Simulation summary

* Na2LiNbO4 [No. 13]: r²SCAN, of the electrons alone, at long wavelengths refractive index 1.851, birefringence 0.210
* Na4LiIO6 [No. 12]: r²SCAN, of the electrons alone, at long wavelengths refractive index 1.662, birefringence 0.029
* KCN2H [Cm]: r²SCAN, of the electrons alone, at long wavelengths refractive index 1.517, birefringence 0.329
* KAg2As [P4/nmm]: r²SCAN, of the electrons alone refractive index 2.832
* Tl2Sr(SeO4)2 [No. 166]: r²SCAN, of the electrons alone, at long wavelengths refractive index 1.872, birefringence 0.036
* Bi2Ge3O9 [No. 176]: r²SCAN, of the electrons alone, at long wavelengths refractive index 1.932, birefringence 0.042
* Ag2PbBr4 [C2/m]: r²SCAN, of the electrons alone refractive index 2.261, birefringence 0.165
* Na3Li5Si2O8 [No. 15]: r²SCAN, of the electrons alone, at long wavelengths refractive index 1.569, birefringence 0.008
* TlCuHfSe3 [No. 63]: r²SCAN, of the electrons alone, at long wavelengths refractive index 3.231, birefringence 0.478
* Na2HfF6 [No. 136]: r²SCAN, of the electrons alone, at long wavelengths refractive index 1.395, birefringence 0.013
* V2O5 [No. 85]: r²SCAN, of the electrons alone, at long wavelengths refractive index 2.318, birefringence 0.511 [experiment: V2O5 (Pmmn): refractive index = 2.42]
* Li2WO4 [No. 62]: r²SCAN, of the electrons alone, at long wavelengths refractive index 1.736, birefringence 0.072 [experiment: Li2WO4 (R-3): refractive index = 1.658 (powder, at 589 nm, in the basal plane, grain immersion)]
* K3Nb3O6(BO3)2 [No. 157]: r²SCAN, of the electrons alone, at long wavelengths refractive index 2.019, birefringence 0.023
* InCl [P63mc]: r²SCAN, of the electrons alone, at long wavelengths refractive index 2.077, birefringence 0.396
* RbSrVO4 [No. 63]: r²SCAN, of the electrons alone, at long wavelengths refractive index 1.753, birefringence 0.035
* Ba2MgF6 [No. 164]: r²SCAN, of the electrons alone, at long wavelengths refractive index 1.567, birefringence 0.005